compound, space group, case, functional, remark, result, experiment
hexagonal Hf9W4S, No. 194, "neutral S_i defect, 28-atom cell, chemical potentials of the pure elements", PET-OMAD-S (machine-learned potential), -, formation energy E_f -2.7 eV, -
trigonal AlBN2, No. 156, at a (0001) biaxial strain of -1%, PBE0@PBE, -, calculated largest Eg near the Fermi energy 6.019 eV; calculated energy separation between the highest filled and lowest empty states 6.019 eV, -
HfMoZrTiO8, P2, -, DFT-PBEsol, -, Hf–neighbour distance averaged over the 6 closest atoms 2.057 Å; Mo–neighbour distance averaged over the 6 closest atoms 2.005 Å, -
monoclinic bismuth(I) bromide, No. 12, -, PBE+D3(BJ), -, enthalpy of formation -0.6 eV per atom, -
orthorhombic WMoSe4, No. 51, "isolated sheet, 2-layer stack", optB88-vdW, -, electron affinity (EA) 4.2 eV, -
stannite CZGeSe, -, "Pb_Cu defect, 1 out of 8", DFT-PBEsol, -, a-axis length 5.651 Å; length of lattice vector c 11.31 Å; mean distance between the dopant and its 4 nearest neighbours 2.842 Å; ΔV/V (per-atom volumes) 5.214 %, -
alpha-quartz silicon(IV) oxide, -, -, DFT-r2SCAN, doubtful: it includes the strain energy of another functional's geometry, enthalpy of formation -3.1 eV per atom, "formation enthalpy -910.94 kJ/mol (alpha, 298 K)"
Sc2TiSiO7, Cm, -, DFT-PBEsol, -, cell volume per atom 12 A^3/atom, -
rhombohedral Al2PAs, No. 160, -, DFT-PBEsol, -, incompressibility 79 GPa, -
triclinic HfZrTi2O8, No. 1, -, DFT-PBEsol, -, Zr–neighbour distance averaged over the 7 closest atoms 2.131 Å, -
GaAlN2, -, "(11-20) film, about 8 Å thick", HSE06@PBE, -, electron affinity (EA) 3.3 eV, -
trigonal InPN2, No. 156, "isolated sheet, 2-layer stack", DFT (LDA), -, density of states N(E) averaged over approximately EF ± 0.2 eV 0.222 states/eV per atom, -
SiGe, P21/m, "neutral Ge vacancy (next to 3 Ge and 1 Si), under +2% of biaxial strain in the (001) plane ({110} on the underlying cubic axes), 64-atom cell, Ge-rich", DFT-PBEsol, doubtful, formation energy E_f 3.0 eV, -
hafnium(IV) selenide, -, isolated sheet, DFT (LDA), -, electron affinity (EA) 5.1 eV, -
(0 0 1)-oriented orthorhombic MgCuAl2 surface, No. 63, t_film = 7.1 Å, DFT-PBEsol, -, density of states N(E) averaged over approximately EF ± 0.2 eV 0.507 states/eV per atom, -
orthorhombic PbSiGe2, No. 31, -, optB86b-vdW, -, density of states N(E) averaged over approximately EF ± 0.4 eV 0.142 states/eV per atom, -
zincblende gallium(III) antimonide, No. 216, -, DFT-PBE, -, cell volume per atom 30 A^3/atom, -
(11-20)-oriented rhombohedral Al5P2As3 surface, No. 160, t_film = 8.0 Å, HSEsol, -, electron affinity (EA) 4.1 eV, -
Nb2SSe3, -, isolated sheet, r2SCAN+rVV10, doubtful, density of states N(E) averaged over approximately EF ± 0.4 eV 0.625 states/eV per atom, -
monoclinic HfNbS4, No. 10, "isolated sheet, 4-layer stack", PBE+D3(BJ), doubtful, density of states N(E) averaged over approximately EF ± 0.2 eV 0.406 states/eV per atom, -
(11-20)-oriented rhombohedral Ga3Al2P5 surface, No. 160, t_film = 3.9 Å, r2SCAN+D3(BJ), -, calculated energy band gap 2.3 eV, -
monoclinic Pb3SnO4, No. 6, "isolated sheet, 2-layer stack", DFT (LDA), -, calculated energy band gap 1.6 eV, -
monoclinic WMoS2Se2, No. 8, -, DFT (LDA), -, calculated lowest direct band-gap energy E_dir 1.374 eV, "WMoS2Se2 (alloy, P63/mmc): optical gap 1.74 eV (nanostructure, UV-Vis absorbance)"
tetragonal FeRuZnGe, No. 139, -, DFT-r2SCAN, -, calculated energy band gap 0.0 eV, -